Compound; Space group; Case; Method; Remark; Highest optical phonon frequency at Γ [1/cm]; measured
NaCdIrH6; F-43m; at 7.5 GPa; DFT-HSE06; without LO-TO splitting; 2193; -
intermetallic Hf2MnVPt4; Cmmm, No. 65; fixed Mo2MnVPt4 cell; DFT-r2SCAN; without LO-TO splitting; 269; -
ordered In0.25Ga0.75Te0.5S0.5; P3m1, No. 156; strained +2.25% in shear between [1-100] and [11-20]; PET-MAD-S 1.6+D3(BJ) (machine-learned potential); without LO-TO splitting; 311; -
intermetallic Mg4IrRhSn2; P-6m2, No. 187; -; DFT-PBEsol; without LO-TO splitting; 289; -
indium monoantimonide; I4/m, No. 87; -; MACE-MPA-0 (machine-learned potential); without LO-TO splitting; 102; InSb (zinc blende, F-43m): highest zone-centre phonon = 180 cm⁻¹ (Raman spectroscopy)
calcium indium chloride (CaInCl3); Cmcm, No. 63; -; DFT (LDA); without LO-TO splitting; 280; -
Li2PbSnCl6; R3; -; DFT-r2SCAN; without LO-TO splitting; 281; -
ZrSi2CGe2; Imm2, No. 44; -; PET-OMat-S (machine-learned potential); without LO-TO splitting; 721; -
K2S; Fm-3m; -; DFT-PBEsol; without LO-TO splitting; 166; -
Zr6CN5; R32, No. 155; -; PET-OMat-S (machine-learned potential); without LO-TO splitting; 544; -
Al7P2As3Bi2; R3m; -; DFT-PBEsol; without LO-TO splitting; 425; -
potassium gold sulfide (KAuS); Pnma, No. 62; -; DFT-PBEsol; without LO-TO splitting; 342; -
intermetallic VRu2Zn; P4/mmm, No. 123; uniaxial strain ∥ [110]: -1.5%, transverse dimensions constant; HSE03; without LO-TO splitting; 302; -
ordered Cd0.4Zn0.6S0.4Te0.6; R3m, No. 160; +0.8% equibiaxial strain in (0001); DFT-PBEsol; without LO-TO splitting; 309; -
LiAuP2; Cm; -; MACE-MPA-0 (machine-learned potential); without LO-TO splitting; 412; -
lanthanum copper telluride (LaCuTe); P-6m2, No. 187; -; rev-vdW-DF2; without LO-TO splitting; 169; -
ordered Mg0.5Cd0.5Se; Cm, No. 8; at a pressure of 1 GPa; DFT-r2SCAN; without LO-TO splitting; 300; -
intermetallic Mo2PtNi; Pmm2, No. 25; -; DFT-PBEsol; without LO-TO splitting; 243; -
lithium lanthanum rhodium oxide (Li2LaRhO4); P2/m, No. 10; -; SevenNet-l3i5 (machine-learned potential); without LO-TO splitting; 568; -
Be3Zn5S5Se3; P3m1, No. 156; -; DFT-r2SCAN; without LO-TO splitting; 630; -
Ba2TlSbO6; I4/m, No. 87; -; HSE12s+SOC; without LO-TO splitting; 762; -
GaIn2BAs4; P3m1, No. 156; -; DFT-PBEsol; without LO-TO splitting; 579; -
CaPtZn2; P4/mmm; -; DFT-r2SCAN; without LO-TO splitting; 260; -
lithium aluminum rhodium oxide (Li2AlRhO4); P2/m, No. 10; -; DFT-HSE06; without LO-TO splitting; 648; -
Ga2AlAsP4; Amm2, No. 38; -; DFT-PBEsol; without LO-TO splitting; 448; -
ordered Ge0.5Sn0.5PbC; I-4m2, No. 119; -; DFT-r2SCAN; without LO-TO splitting; 550; -
lithium zinc aluminum selenide (LiZn2AlSe4); I-42m, No. 121; -; HISS; without LO-TO splitting; 378; -
B2NP; Pmc21, No. 26; +2.4% equibiaxial strain in (001); DFT-PBEsol; without LO-TO splitting; 909; -
ordered Mg2Sn0.5Si0.5O4; F-43m, No. 216; -; rigid-ion Morse (force field); without LO-TO splitting; 894; -
ordered Ga0.75In0.25P0.75Sb0.25; Amm2, No. 38; -; DFT-PBEsol; without LO-TO splitting; 347; -
C3IN; P21/m, No. 11; -; rVV10; without LO-TO splitting; 2232; -
ordered CdS0.6Se0.4; I-4m2, No. 119; -1% axial strain in the [001] direction; DFT-r2SCAN; without LO-TO splitting; 279; -